## BaTaNO2 (P4mm)
HSE06 results
remark: doubtful: two programs disagree under PBEsol
calculated band gap: 2.60 eV
observed: BaTaNO2 (cubic perovskite, Pm-3m): band gap 1.8 eV (powder, diffuse reflectance)

## ZnScTlSSe3 (P1)
r²SCAN results
hole mass (harmonic mean over directions): 0.701 m_e

## Pb4SnTe5 (R-3m)
LDA results
remark: doubtful: it includes the strain energy of another functional's geometry
formation energy: -0.33 eV per atom

## intermetallic VCrIr3Mn3 (P-6m2), +2% strain along [11-20], no Poisson relaxation
PBEsol results
remark: doubtful
magnetic moment: 0.11 μB per atom

## Sc2AgIn (P4/mmm), at 1 GPa
LDA results
volume: 19.5 Å³ per atom

## ZnCaLi2Rb2Se4 (C222)
PBEsol results
electron effective mass: 0.28 electron masses

## MgBaB2O5 (C2), under biaxial strain of -1% in the (100) plane
HSE12s results
lowest optical phonon at the zone centre (negative if imaginary): 113.3 cm⁻¹

## Ru3Mn3NbTa2Ti3 (Cmm2)
PET-OMat-S (machine-learned potential) results
remark: without LO-TO splitting
highest zone-center phonon: 323 cm⁻¹